Calculated properties

With optB88-vdW, we obtain for HfTi2Au9 (P-3m1) a density of states within about 0.4 eV of the Fermi level of 1.117 states/eV per atom, a spin polarisation near the Fermi level of 33.09 % and a largest spin moment on one atom of 1.345 μB.

Experimentally, unstrained SeZn (cubic, F-43m) has a band gap of 2.67 eV (300 K). With hybrid DFT (HSE06), we obtain for B1 SeZn (+1% biaxial strain in the (001) plane) a calculated band gap of 0.00 eV.

With vdW-DF2, we obtain for Mg2LaZn2 (I4/mmm) (-1% biaxial strain in the (110) plane) a density of states within about 0.2 eV of the Fermi level of 0.913 states/eV per atom, an energy relative to the unstrained cell of 1.689 meV/atom and a mean in-plane stress, positive in tension of -0.845 GPa.

Calculations on Cu₂YZr (Fm-3m, no. 225) with HISS (remark: doubtful) yield a bulk modulus of 86 GPa.

Experiment gives AgGa0.5In0.5Se2 (alloy, I-42d) a band gap of 1.4 eV (optical transmission edge). Calculations on Ag₂GaInSe₄ (I-4, no. 82) with hybrid DFT (HSE06) yield a calculated band gap of 1.18 eV.

With AM05, we obtain for InLa₂MgN (P4/mmm, no. 123) (remark: without LO-TO splitting) a top optical phonon of 372 cm-1.

Calculations on Ba₂Cu₃ (R-3m, no. 166) with DFT (r2SCAN) yield an energy of formation of 0.08 eV/atom.

Calculations on B₂Co₃Sc (P6/mmm, no. 191) (+3% uniaxial strain along [11-20], other dimensions held) with MACE-MPA-0 (machine-learned potential) yield a lowest optical phonon at the zone centre (negative if imaginary) of 144.4 cm⁻¹.

With DFT (PBEsol), we obtain for CsF₆Fe (R-3m, no. 166) a volume of 17.3 Å³/atom.

Calculations on HfS₃SnTe (P3m1, no. 156) with rVV10 (remark: without LO-TO splitting) yield a top optical phonon of 301 cm-1.

With mBEEF, we obtain for β1-AlCu₃ (Fm-3m, no. 225) (-1% uniaxial strain along [001]) a density of states within about 0.2 eV of the Fermi level of 0.254 states/eV per atom and a mean Fermi velocity of 12.32 10⁵ m/s.

Calculations on BeMgSe₂ (I-42d, no. 122) with SG4 yield a static permittivity of 8.2.